CuScSe2 (C2/m, monoclinic) | r2SCAN | V/N 20.7 A^3/atom
MgHg2 (I4/mmm, tetragonal) | PBE | V/N 22.8 A^3/atom; vs lab value: volume 21.60 Å³/atom (diffraction)
NaYSe2 (R-3m, rhombohedral) | r2SCAN+rVV10 | V/N 25.1 A^3/atom
BeUO4 (Cmcm, orthorhombic) | r2SCAN+rVV10 | V/N 11.9 A^3/atom
Co2NiGa3 (P-3m1) | PBE | V/N 12.2 A^3/atom
RbYSe2 (R-3m, rhombohedral) | r2SCAN+rVV10 | V/N 30.2 A^3/atom
Zr4Cu3Ge8 (P-42m, tetragonal) | r2SCAN | V/N 17.3 A^3/atom
Gd2CCl (R-3m) | r2SCAN | V/N 20.3 A^3/atom